Computed values

When In4GaBN6 (Cm, no. 8) is calculated with GFN1-xTB (tight binding), the bulk modulus K is 103 GPa. We ran PBE on ordered Ba0.25Sr0.25Ca0.5TiO3 (I4/mmm, no. 139) (+3% biaxial strain in the (001) plane, other dimensions held) (remark: doubtful) and found that its harmonic average of the effective mass of holes over crystal directions is 1.268 m0 and its elastic strain energy is 25.38 meV per atom. When h-boron nitride (P63/mmc, no. 194) (+2.4% biaxial strain in the (0001) plane) is calculated with r²SCAN+rVV10, the atomic volume is 9.3 Å³/atom. Experimentally, unstrained BN (P63/mmc) has a volume of 9.04 Å³/atom (diffraction). When PtTi (Pm-3m, no. 221) (on the lattice of NiTi) is calculated with PET-OMat-S (machine-learned potential), the C11 is 300.0 GPa, the C12 is 383.3 GPa and the C44 is 101.1 GPa. We ran PBE on InAl5 (P2/m, no. 10) (+1.2% uniaxial strain along [001]) and found that its a is 5.109 angstrom, its unit-cell parameter b is 2.981 angstrom, its c lattice constant is 7.289 angstrom, its mass density is 3.735 g cm⁻³, its ⟨dNN⟩ is 2.870 angstrom and its shortest In–X distance (X in the first shell) is 2.958 angstrom. We ran r²SCAN+rVV10 on TiTaNb2Co8 (R3m, no. 160) (remark: doubtful: it includes the strain energy of another functional's geometry) and found that its ΔHf is -0.05 eV/atom. When MnPdNiGe (F-43m, no. 216) is calculated with PBEsol, the atomic volume is 13.1 Å³/atom. When ordered MnS0.5Te0.5 (R3m, no. 160) is calculated with PW91, the magnetic moment is 2.41 μB/atom. We ran PBEsol on In3GaAs2P2 (R3m) (remark: doubtful: it includes the strain energy of another functional's geometry) and found that its ΔHf is -0.19 eV/atom. We ran PET-OMAD-S (machine-learned potential) on LiAgS2 (Pnnm, no. 58) (+0.75% uniaxial strain along [001]) and found that its atomic volume is 17.6 Å³/atom. When CrO (P42/mmc) (-1.6% biaxial strain in the (001) plane) is calculated with r2SCAN, the (001) out-of-plane strain is 1.185 %. When a sheet of In2TeSe is calculated with LDA, the average in-plane Young's modulus of the sheet is 49.58 N/m. When tungsten disulphide (P63/mmc, no. 194) (-1% biaxial strain in the (0001) plane) is calculated with PBE+D3(BJ), the (0001) out-of-plane strain is 0.335 %. We ran PBE on CuFeP (P-62m, no. 189) (at 4 GPa) and found that its a is 5.956 angstrom, its c lattice constant is 3.424 angstrom, its mass density is 7.122 g cm⁻³, its ⟨dNN⟩ is 2.289 angstrom, its shortest P–X distance (X in the first shell) is 2.238 angstrom and its longest P bond length in the first coordination shell is 2.502 angstrom. We ran PBE on La2YScO6 (Pm) (remark: without LO-TO splitting) and found that its ω_max(Γ) is 570 cm⁻¹. We ran PBE on Y2MnTiO6 (P4/mmm, no. 123) (remark: doubtful) and found that its near-EF spin polarization is -36.26 % and its highest spin moment of any atom is 2.771 μB. When ZrPtS4 (C2/m) (-0.8% uniaxial strain along [001]) is calculated with rVV10, the a is 12.79 angstrom, the unit-cell parameter b is 3.659 angstrom, the c lattice constant is 5.981 angstrom, the mass density is 5.375 g cm⁻³, the ⟨dNN⟩ is 2.487 angstrom and the shortest Zr–X distance (X in the first shell) is 2.575 angstrom. When WMoSe4 (P-6m2) is calculated with GFN1-xTB (tight binding) (remark: doubtful: it relaxed to a cell whose proportions differ from the given one's by over 8%), the atomic volume is 19.3 Å³/atom. We ran PBE on RhCo2 (P-6m2) and found that its atomic volume is 12.2 Å³/atom. We ran PBE+U on La2YMn2O7 (Cmcm, no. 63) and found that its magnetic moment is 0.00 μB/atom. When wurtzite GaAs (P63mc) (-2.4% uniaxial strain along [1-100], other dimensions held) is calculated with Tersoff (force field), the elastic strain energy is 5.337 meV per atom and the uniaxial stress (+ tensile, − compressive) is -3.213 GPa. When NaMn2InTe4 (I-42m, no. 121) (+4.5% uniaxial strain along [110], other dimensions held) is calculated with PBE, the electron effective mass m* is 1.00 m0. When titania (Pnma, no. 62) is calculated with Buckingham (force field) (remark: doubtful: it relaxed to a cell whose proportions differ from the given one's by over 8%), the atomic volume is 17.2 Å³/atom. Experiment gives TiO2 (P42/mnm) a volume of 10.41 Å³/atom (diffraction). When MgCd2SeTe2 (Cm, no. 8) is calculated with PBEsol, the electron effective mass m* is 0.10 m0. When RuNiCuAl (P4mm, no. 99) (+1% uniaxial strain along [001]) is calculated with RPBE, the atomic volume is 12.8 Å³/atom. We ran HSEsol on calcium titanium oxide (Amm2, no. 38) and found that its calculated band-gap energy is 3.73 eV. Experiment gives CaTiO3 (Pnma) a band gap of 3.3 eV (powder, diffuse reflectance). When ordered Mo0.5W0.5Te2 (P-3m1, no. 164) is calculated with rev-vdW-DF2, the mass density is 8.603 g cm⁻³, the ⟨dNN⟩ is 2.734 angstrom, the a is 3.536 angstrom, the c lattice constant is 28.18 angstrom and the average nearest-neighbor distance at the 6-coordinate W site is 2.737 angstrom. We ran AM05 on PtNi3 (C2/m, no. 12) (spins ferromagnetic) and found that its magnetic moment is 0.56 μB/atom. In experiments on Ni0.75Pt0.25 (alloy), the saturation moment per atom is 0.44 μB. When NiCuAl2 (P4/mmm, no. 123) (+1.5% biaxial strain in the (001) plane) is calculated with PBEsol, the atomic volume is 12.4 Å³/atom. When ordered In0.5Al0.5As0.5P0.5 (Pmm2, no. 25) (+1% uniaxial strain along [100]) is calculated with PBE0@PBE, the calculated lowest direct bandgap is 2.260 eV. When antifluorite disodium sulfide (Fm-3m, no. 225) is calculated with r2SCAN, the atomic volume is 22.8 Å³/atom. As measured, Na2S (Fm-3m) has a volume of 23.39 Å³/atom (diffraction). When aluminium niobate (Cmmm, no. 65) (+2.4% biaxial strain in the (010) plane) is calculated with GW (G0W0@PBE), the calculated lowest direct bandgap is 2.863 eV.